| formula | space group | measured | method | calculated E_g (direct) [eV] |
|---|---|---|---|---|
| MgNb2O6 | C2/m | MgNb2O6 (Pbcn): optical gap 4.2 eV (single crystal, 15 K, optical absorption edge) | r2SCAN+D3(BJ) | 4.407 |
| Al2Bi2BaO7 | R32 | - | TASK | 5.039 |
| Pb2AlTaO6 | Fm-3m | - | DFT (PBEsol) | 2.616 |
| Ga2CuAuO4 | P-6m2 | - | r2SCAN+D4 | 1.843 |